Computed values

[MACE-MPA-0 (machine-learned potential)] Cs2TeSe2 (space group Cmc21): G_Hill = 5.75 GPa, Young's modulus E in the Hill approximation = 14.77 GPa, frequency of the highest optical mode at Γ in the computed cell = 203.4 cm⁻¹, formation energy referenced to the Cc phases of Cs2Te3 and Cs2Se3 = -30.86 meV atom⁻¹, Poisson's ratio (Voigt–Reuss–Hill average) = 0.285, aggregate compressional wave velocity V_P = 2.101 km/s
[MACE-MPA-0 (machine-learned potential)] TiZrSrBaO6 (space group F-43m): G_Hill = 76.41 GPa, Young's modulus E in the Hill approximation = 197.4 GPa, frequency of the highest optical mode at Γ in the computed cell = 773.0 cm⁻¹, Poisson's ratio (Voigt–Reuss–Hill average) = 0.292, aggregate compressional wave velocity V_P = 6.861 km/s, polycrystalline transverse sound velocity = 3.721 km/s
[MACE-MPA-0 (machine-learned potential)] Al2V3MnB4 (space group Cm): G_Hill = 145.2 GPa, Young's modulus E in the Hill approximation = 361.4 GPa, frequency of the highest optical mode at Γ in the computed cell = 805.4 cm⁻¹, formation energy referenced to the Cmmm phases of Mn2AlB2 and V2AlB2 = 15.04 meV atom⁻¹, Poisson's ratio (Voigt–Reuss–Hill average) = 0.244, aggregate compressional wave velocity V_P = 9.182 km/s
[SevenNet-0 (machine-learned potential)] NiCoFe (space group Imm2): G_Hill = 43.94 GPa, Young's modulus E in the Hill approximation = 117.8 GPa [experiment: NiCoFe (alloy, Fm-3m): shear modulus = 65 GPa (isotropic average from single-crystal sound velocities); NiCoFe (Fm-3m): Young's modulus = 162 GPa (polycrystal)]
[GFN1-xTB (tight binding)] CuAu-ordered In0.5Ga0.5P (space group P-4m2): G_Hill = 32.53 GPa, Young's modulus E in the Hill approximation = 84.90 GPa, formation energy referenced to the F-43m phases of InP and GaP = -126 meV atom⁻¹, Poisson's ratio (Voigt–Reuss–Hill average) = 0.305, aggregate compressional wave velocity V_P = 5.223 km/s, polycrystalline transverse sound velocity = 2.767 km/s
[PBEsol] Y4S5O (space group P21212): G_Hill = 20.72 GPa, Young's modulus E in the Hill approximation = 56.88 GPa, frequency of the highest optical mode at Γ in the computed cell = 408.3 cm⁻¹, formation energy referenced to the Pbcn phases of Y2O3 and Y2S3 = 38.56 meV atom⁻¹
[SevenNet-l3i5 (machine-learned potential)] SnCuInAg (space group Pmn21): G_Hill = 6.39 GPa, Young's modulus E in the Hill approximation = 18.50 GPa, Poisson's ratio (Voigt–Reuss–Hill average) = 0.448, aggregate compressional wave velocity V_P = 2.904 km/s, polycrystalline transverse sound velocity = 0.894 km/s, Debye temperature (elastic) = 109.8 K
[PET-OMAD-S (machine-learned potential)] Cd4Hg4TeS3Se4 (space group R3m): G_Hill = 13.52 GPa, Young's modulus E in the Hill approximation = 37.29 GPa, c11 = 75.90 GPa, c12 = 42.56 GPa, c13 = 37.11 GPa, c33 = 77.73 GPa
[Stillinger-Weber (force field)] Zn3SSeTe (space group Cm): G_Hill = 34.39 GPa, Young's modulus E in the Hill approximation = 90.49 GPa
[MACE-MPA-0 (machine-learned potential)] ordered PdTe0.5Se1.5 (space group P21): G_Hill = 22.01 GPa, Young's modulus E in the Hill approximation = 59.08 GPa
[PET-OMat-S (machine-learned potential)] FeCrOs2Sb6As2 (space group Cm): G_Hill = 68.57 GPa, Young's modulus E in the Hill approximation = 169.9 GPa, frequency of the highest optical mode at Γ in the computed cell = 305.7 cm⁻¹, formation energy referenced to the Pm phases of OsFeSb3As and OsCrSb3As = -6.483 meV atom⁻¹
[PET-OMat-S (machine-learned potential)] Mo2WTa2 (space group Fmmm): G_Hill = 79.70 GPa, Young's modulus E in the Hill approximation = 214.7 GPa, Poisson's ratio (Voigt–Reuss–Hill average) = 0.346, aggregate compressional wave velocity V_P = 4.816 km/s, polycrystalline transverse sound velocity = 2.334 km/s, Debye temperature (elastic) = 305.2 K